{"formula": "MgI2", "case": "sheet", "xc": "GGA-PBE", "IP [eV]": 6.46}
{"formula": "tetragonal Fe2Ni", "sg": "I4/mmm", "case": "+1.6% isotropic strain within the (001) plane", "xc": "GGA-PBEsol", "net spin moment [μB per atom]": 1.95}
{"formula": "orthorhombic VSeO5", "sg": "Pnma", "xc": "GGA-PBE", "heat of formation [eV atom⁻¹]": -1.27}
{"formula": "TaNbMo2Al12", "sg": "Pmmm", "case": "-3.6% uniaxial strain along [100], other dimensions held", "xc": "r²SCAN", "average distance from each atom to its closest neighbor [Å]": 2.636, "shortest Mo–neighbor distance in the first coordination shell [Å]": 2.581, "d_max from Mo to its first coordination shell [Å]": 2.878}
{"formula": "monoclinic ordered W0.5Mo0.5O3", "sg": "Pm", "case": "+3% isotropic strain within the (001) plane", "xc": "PBE0@PBE", "calculated band gap [eV]": 4.19}
{"formula": "trigonal Hf2GeO6", "sg": "P-3m1", "xc": "PBE0@PBE", "calculated band gap [eV]": 3.89}
{"formula": "monoclinic Tl2Ga2SbBi3", "sg": "Pm", "xc": "GGA-PBEsol", "heat of formation [eV atom⁻¹]": 0.06}
{"formula": "H-LaBO3", "sg": "P21/m", "case": "uniaxial strain ε = +2% along [001]", "xc": "GGA-PBE", "d_max from O to its first coordination shell [Å]": 1.385, "mean transverse strain ε_trans [%]": -0.454}
{"formula": "trigonal MoSeS", "sg": "P-3m1", "case": "uniaxial strain ε = -0.5% along [11-20]", "experiment": "MoSeS (P3m1): band gap = 1.96 eV (film, 1 layer, 13 K, scanning tunnelling spectroscopy)", "xc": "HSE06@PBE", "calculated band gap [eV]": 1.11}
{"formula": "Na4AgCoO4", "sg": "Pmn21", "xc": "r²SCAN", "net spin moment [μB per atom]": 0.00}
{"formula": "trigonal ordered MoS1.25Se0.75", "sg": "P3m1", "case": "-1.2% isotropic strain within the (0001) plane", "xc": "optB88-vdW", "calculated lowest direct band-gap energy E_dir [eV]": 1.375}
{"formula": "cubic LiPt7", "sg": "Fm-3m", "case": "+1.6% uniaxial deformation along [110], cell otherwise fixed", "xc": "PET-OMat-S (machine-learned potential)", "strain energy [meV atom⁻¹]": 3.505, "uniaxial stress (+ tensile, − compressive) [GPa]": 4.521}